Calculated properties

Compound & Symmetry & System & Theory & Result & measured \\
\hline
monoclinic NaSb & P2$_1$/c & on the r2SCAN+rVV10 structure & B3LYP & calculated band gap 1.34 eV & band gap 0.82 eV \\
cubic AgSbO$_3$ & Fd-3m & - & revPBE & volume per atom 14.5 Å³ per atom & volume 13.44 Å³/atom (298 K, diffraction) \\
monoclinic HfO2 & P21/c & on the r2SCAN structure & hybrid DFT (HSE06) & calculated band gap 5.68 eV & band gap 5.7 eV (monoclinic) \\
orthorhombic LiMgPO$_4$ & Pnma & - & PBE0 & length of lattice vector a 10.142 Å; b lattice parameter 5.901 Å; unit-cell parameter c 4.680 Å & a = 10.147, b = 5.909, c = 4.692 Å (diffraction, on the paper's own axes) \\